According to SevenNet-l3i5+D3(BJ) (machine-learned potential), Nb3TeBr7 (space group P3m1) has a C44 of 4.43 GPa and a Hill-averaged Poisson ratio of 0.282. At the DFT (r2SCAN) level, Pb₄SnS₂Se₃ (space group R3m) shows an a-axis length of 4.288 Å, a length of lattice vector c of 52.53 Å, a density ρ of 7.435 g/cc and an average nearest-neighbor distance of 3.010 Å. Experiment gives LuNiO3 (P21/c) a volume of 10.31 Å³/atom (diffraction). At the PET-OMat-S (machine-learned potential) level, LuNiO3 (space group Pnma) shows an atomic volume of 10 A^3/atom. At the DFT (r2SCAN) level, NiPd₄In (space group Cmmm) (under 3 GPa) shows a DOS near EF (about ±0.2 eV) of 0.655 states/eV per atom, a spin polarization near the Fermi level of -46.31 % and a maximum local spin moment of 0.834 μB. At the DFT (PBEsol) level, PbLaN (space group P4/nmm) shows an atomic volume of 25 A^3/atom. According to PET-MAD-S 1.6+D3(BJ) (machine-learned potential), FrK2AgAu2Sb2 (space group C2/m) has a lowest optical phonon frequency at Γ (imaginary shown as negative) of 35.78 1/cm. Experimentally, Pt3Sn (Pm-3m) has a formation enthalpy of -200 kJ/mol (give or take 0.022, at 298 K, by direct calorimetry). At the MACE-MPA-0 (machine-learned potential) level, Pt₃Sn (space group Pmmn) shows a formation enthalpy of -0.3 eV/atom. Measurements on NbB (Cmcm) find a = 3.296, b = 8.722, c = 3.165 Å (polycrystal, 295 K, powder X-ray diffraction, on the paper's own axes). Measurements on unstrained NbB (Cmcm) find a density of 7.5 g/cm³. According to DFT (r2SCAN), CrB-type NbB (space group Cmcm) (+3% biaxial strain in the (010) plane) has an a-axis length of 3.395 Å, a lattice constant b of 8.634 Å, a length of lattice vector c of 3.261 Å, a density ρ of 7.205 g/cc, an average nearest-neighbor distance of 2.192 Å and a min. Nb–1NN distance of 2.452 Å.